First-principles data

HfFeAuSi₂ in I4̄m2, no. 119 by HSE06 -> calculated energy band gap 0.00 eV
K₄In₄As₃P in P1, no. 1 by MS1 -> calculated Eg^dir 0.897 eV
copper(II) hexafluorotitanate in Immm, no. 71, lattice fixed to that of CuZrF₆ by PBEsol+DMFT -> maximum long-time d-shell magnetic moment in the paramagnetic phase 0.969 Bohr magnetons, maximum equal-time d-shell moment 0.988 Bohr magnetons
AuCu3Sn4 in C2/m, -0.8% biaxial strain in the (100) plane by r2SCAN -> lattice constant a 12.59 Å, lattice parameter b 4.187 Å, lattice parameter c 7.197 Å, D_calc 9.175 g cm⁻³, average nearest-neighbor distance 2.608 Å, shortest Sn nearest-neighbour distance 2.653 Å
ZrSi2-type hafnium digermanide, uniaxially strained by +3% along [100] by PET-OMAD-S (machine-learned potential) -> cell volume per atom 17.6 Å³ per atom [experiment: unstrained HfGe2 (Cmcm): volume 18.03 Å³/atom (diffraction)]
TaWIrPt5 in Amm2 by r2SCAN -> E_f -0.47 eV per atom
IrSnTe₄ in C2/m, no. 12 by HISS -> average DOS within approximately ±0.4 eV of the Fermi level 0.362 states/eV per atom
Sr₂RhZnN in P4/mmm, no. 123 by HSEsol -> calculated energy band gap 0.00 eV
PtAgCuAl in Pmmm, no. 47, biaxially strained by -1.6% in the (001) plane by PBEsol -> cell volume per atom 14.0 Å³ per atom
sodium hydrogen selenide in P4mm, no. 99 by r2SCAN+D3(BJ) -> electron effective mass m* 0.38 m_e
Mg₂Pt₉Ru in P4/mmm, no. 123 by PBEsol -> single-crystal elastic constant C33 331.4 GPa, single-crystal elastic constant C44 120.8 GPa, ν_VRH 0.316, isotropic aggregate VP 4.563 km s⁻¹, S-wave velocity of the polycrystalline material 2.369 km s⁻¹, θD from the mean sound velocity 321.2 K
dimanganese boride in I4/mcm, no. 140 by PBEsol+DMFT -> maximum long-time d-shell magnetic moment in the paramagnetic phase 0.360 Bohr magnetons, maximum equal-time d-shell moment 1.979 Bohr magnetons, mass enhancement factor 1.471